First-principles data

| Compound | Symmetry | System | Functional | Remark | Result | experimental value |
|---|---|---|---|---|---|---|
| ZnIr2Ge | Fm-3m | - | PBEsol | - | K_0 245 GPa | - |
| Cu2ZnCdGa2S6 | No. 1 | under biaxial strain of +1.2% in the (001) plane | HSE06 | - | V/N 20.5 Å³/atom | - |
| Bi3GaS3Te3 | No. 6 | - | r2SCAN | - | calculated E_g 0.73 eV | - |
| La2WO6 | Pmn21 | -2.25% biaxial strain in the (001) plane, other dimensions held | rev-vdW-DF2 | - | conduction-band effective mass 1.48 m_e | - |
| Cu2InSn | No. 65 | - | LAK | doubtful: it includes the strain energy of another functional's geometry | formation enthalpy 0.27 eV per atom | - |
| Ti3Pt3Ge2Si | No. 44 | - | r2SCAN | doubtful | conduction-band effective mass 0.56 m_e | - |
| AlB2-type zirconium diboride | No. 191 | under uniaxial strain of -1% in the [1-100] direction | r2SCAN | - | strain averaged over the two transverse directions 0.149 % | - |
| tetragonal SrZrO3 | I4/mcm | at 6 GPa | TASK | - | calculated lowest direct bandgap 5.050 eV | - |
| orthorhombic copper zinc silicon sulfide | - | under uniaxial strain of +1.5% in the [010] direction | r2SCAN | - | a-axis length 7.263 Å; b 6.506 Å; lattice constant c 6.098 Å; density ρ 4.020 g/cc; mean nearest-neighbor separation 2.202 Å; shortest Si–neighbor distance in the first coordination shell 2.142 Å | Cu2ZnSiS4 (Pmn21): a = 7.437, b = 6.4, c = 6.139 Å (296 K, diffraction, on the paper's own axes); unstrained Cu2ZnSiS4 (wurtz-stannite, Pmn21): density = 3.968 g/cm³ (300 K, X-ray) |
| Mg2PN3 | No. 64 | - | r2SCAN | - | calculated E_g 3.93 eV | Mg2PN3 (Cmc21): band gap = 5.3 eV (powder, N K-edge X-ray emission and absorption spectroscopy) |
| PbAl2SnO6 | No. 38 | - | CAM-B3LYP | - | onset of the high-absorption region (α ≥ 10/μm) 5.709 eV; R(589 nm) 9.927 %; n at 589 nm 1.920; extinction coefficient at 589 nm 0.000; n at 193 nm 2.316; extinction coefficient at 193 nm 0.270 | - |
| C6H6N2O4S | No. 9 | under +2.25% shear between [001] and [010] | r2SCAN+D3(BJ) | - | strain energy 0.053 meV/atom; stress in shear 0.061 GPa | - |
| Rb3KCu2Sb2 | No. 6 | under uniaxial strain of -3.6% in the [100] direction | PBEsol | doubtful | directional harmonic mean hole mass ⟨1/m_h*⟩⁻¹ 1.714 m_e | - |
| V3Co | Pm-3n | -1% uniaxial strain along [001] | HSE06 | - | V/N 12.0 Å³/atom | - |
| Mg6SSeTe4 | No. 156 | - | PBEsol | - | conduction-band effective mass 0.23 m_e | - |
| Li4MnTe4 | No. 121 | - | PBEsol | - | elastic constant C44 0.05 GPa; maximum atom-resolved spin moment 3.153 Bohr magnetons | - |